Simulation summary

Within rVV10, Li₂SO₄·H₂O (P2₁) is found to have a theoretical min. direct gap of 5.48 eV.
As measured, CuN3 (I41/a) has a band gap of 4.17 eV. CuN₃ (I4₁/a) was studied in OFR2, where its theoretical min. direct gap equals 0.82 eV.
In the lab, SrAl2O4 (P21) shows an optical gap of 6.5 eV (onset of fundamental absorption in VUV spectra). Within r2SCANh, SrAl2O4 (P21) (on the r2SCAN structure) is found to have a theoretical min. direct gap of 5.85 eV.
ErAG (Er₃Al₅O₁₂) was studied in revTPSS (remark: 4f levels left out), where its theoretical min. direct gap equals 4.72 eV.
Within DD-r2SCANH with spin-orbit coupling, CsBa₂SnS₄Cl (P2₁/c) (r2SCAN+rVV10 optimized structure) is found to have a theoretical min. direct gap of 4.67 eV.
Within LC-ωPBE, CsTmZnTe3 (Cmcm) (on the r2SCAN+rVV10 structure) (remark: 4f levels left out) is found to have a theoretical min. direct gap of 6.41 eV.
Within G0W0 from HSE06, γ-CsPbI₃ (r2SCAN+rVV10 optimized structure) is found to have a theoretical min. direct gap of 3.10 eV.
Experiment gives Ba0.6Sr0.4TiO3 (alloy, Pm-3m) a smallest direct gap of 3.55 eV (film, optical transmission). Within r2SCANh, Ba₃Sr₂Ti₅O₁₅ (C2/m) is found to have a theoretical min. direct gap of 3.16 eV.
In the lab, Pb4(BO3)2(SO4) (P21/c) shows a band gap of 4.03 eV (monoclinic). Within GLLB-SC, Pb₄(BO₃)₂(SO₄) (P2₁/c) (at the r2SCAN geometry) is found to have a theoretical min. direct gap of 5.51 eV.
RbBiGeS₄ (P2₁/c) was studied in PBE0, where its theoretical min. direct gap equals 3.71 eV.
Experimentally, MgCr2O4 (Fd-3m) has a band gap of 3.47 eV (nanostructure, UV-vis absorbance). MgCr₂O₄ (Cmcm) was studied in HSEsol, where its theoretical min. direct gap equals 4.10 eV.
Experiment gives AgTe (Pnma) a band gap of 0.73 eV (orthorhombic). Within HISS, AgTe (Pnma) (r2SCAN+rVV10 optimized structure) is found to have a theoretical min. direct gap of 1.09 eV.
Experimentally, GeO2 (P42/mnm) has a band gap of 4.68 eV (rutile, 10 K, optical absorption). rutile GeO₂ was studied in r2SCAN+rVV10, where its theoretical min. direct gap equals 2.57 eV.
In experiments on RbCl (Fm-3m), the band gap is 8.5 eV (NaCl structure). Within B3LYP, B1 RbCl (r2SCAN+rVV10 optimized structure) is found to have a theoretical min. direct gap of 6.62 eV.
Within TASK, argyrodite-type Ag₇AsS₆ (at the r2SCAN geometry) is found to have a theoretical min. direct gap of 1.25 eV.
As measured, Ga2O3 (C2/m) has a smallest direct gap of 4.9 eV (β, ARPES). beta-Ga2O3 (C2/m) (on the r2SCAN structure) was studied in an optimally tuned hybrid with spin-orbit coupling, where its theoretical min. direct gap equals 5.12 eV.
BiO(IO₃) (Pca2₁) (r2SCAN+rVV10 optimized structure) was studied in G0W0 from HSE06, where its theoretical min. direct gap equals 4.46 eV.
BeAl6O10 (P21/c) was studied in PBE0, where its theoretical min. direct gap equals 8.22 eV.
In the lab, Y2S3 (P21/m) shows a band gap of 2.58 eV (monoclinic). Within HSEsol, delta-Y₂S₃ (P2₁/m) is found to have a theoretical min. direct gap of 2.22 eV.
Within HSE06 with spin-orbit coupling, MgIn2S4 (Imma) (on the r2SCAN structure) is found to have a theoretical min. direct gap of 1.98 eV.
antifluorite Na₂Te (r2SCAN+rVV10 optimized structure) was studied in an optimally tuned hybrid with spin-orbit coupling, where its theoretical min. direct gap equals 3.95 eV.
As measured, IrS2 (Pnma) has an optical gap of 0.9 eV (orthorhombic, polycrystal, p-type). Within PBE0, IrS₂ (Pnma) (at the r2SCAN geometry) is found to have a theoretical min. direct gap of 1.87 eV.
Within hybrid DFT (HSE06), KCu₄AsS₄ (P2₁) is found to have a theoretical min. direct gap of 2.49 eV.
antifluorite K₂Se was studied in r2SCANh, where its theoretical min. direct gap equals 3.19 eV.